First-principles data

| Compound | Space group | System | lab value | Functional | Remark | Atomic volume [Å³ per atom] |
|---|---|---|---|---|---|---|
| monoclinic Au3Al2GaS6 | Cm | - | - | PET-OMat-S (machine-learned potential) | - | 23.3 |
| monoclinic Sc5GaN6 | C2/m | - | - | PBEsol | - | 10.9 |
| monoclinic RuCo2NiSi8 | C2/m | +1% biaxial strain in the (100) plane | - | r2SCAN | - | 13.3 |
| orthorhombic Ir6Li6Zn2SnGe | Fmm2 | - | - | PBE | - | 14.2 |
| GeSi2O6 | C2 | +1.2% biaxial strain in the (010) plane | - | PBE | - | 13.9 |
| Au | - | - | volume 16.88 Å³/atom (293 K, diffraction) | PBE | - | 17.9 |
| monoclinic Sn2BiSb3Te8 | Cm | -1.5% biaxial strain in the (100) plane | - | rev-vdW-DF2 | - | 32.6 |
| monoclinic Cd3TeO6 | - | - | - | PBEsol | - | 12.6 |
| rutile NbO2 | P42/mnm | at 2 GPa | NbO2 (I41/a) at ambient pressure: volume 11.72 Å³/atom (diffraction) | SevenNet-l3i5 (machine-learned potential) | - | 12.1 |
| FeS | P63/mmc | - | volume 14.47 Å³/atom (diffraction) | PET-OMat-S (machine-learned potential) | doubtful: it relaxed to a cell whose proportions differ from the given one's by over 8% | 14.1 |
| WS3 | Cmcm | - | - | PET-OMAD-S (machine-learned potential) | - | 25.3 |
| rhombohedral TaSi4C5 | R3m | - | - | PBEsol | - | 11.1 |